Ti3IrO (I4/mcm), neutral Ti vacancy (14-fold site), 30-atom cell, from the pure elements by DFT-HSE06 (remark: doubtful: it includes the strain energy of another functional's geometry) → ΔEf 2.15 eV
tetragonal Sc4AsSe4(110) (No. 87), 12.0 Å thick film by vdW-DF-cx → density of states within about 0.2 eV of the Fermi energy 0.301 states/eV per atom
tetragonal Cu6MnO8 (No. 139), substitutional Bi on the Cu site (BiCu), 1/12 substitution by DFT-HSE06 (remark: doubtful) → total magnetization of the cell 4.009 μB, largest atomic spin magnetic moment 3.892 μB
Ge2Si3C3 (Pm), B substituting for C (site 1 of 3), 1 in 12 by DFT-r2SCAN → substitution energy -0.94 eV
monoclinic RbFeSe2 (No. 15) by SCAN0 → calculated widest band gap in the vicinity of the Fermi level 3.216 eV, calculated gap between the highest occupied and lowest unoccupied levels 3.216 eV, largest atomic spin magnetic moment 3.815 μB [experiment: ordered moment = 2.66 μB (powder, for Fe, neutron diffraction)]
Sc4Ir2Au (R-3m), Hf substituting for Sc (11-fold site), 1 in 16 by r2SCAN-L → density of states within about 0.4 eV of the Fermi energy 0.560 states/eV per atom
cubic TaNb6In (No. 200), neutral N interstitial (N_{i}), 32-atom supercell by DFT-PBEsol → density of states within about 0.4 eV of the Fermi energy 0.868 states/eV per atom
tetragonal TaNbSn(100) (No. 107), 7.0 Å thick film by DFT-HSE06 → WF 3.95 eV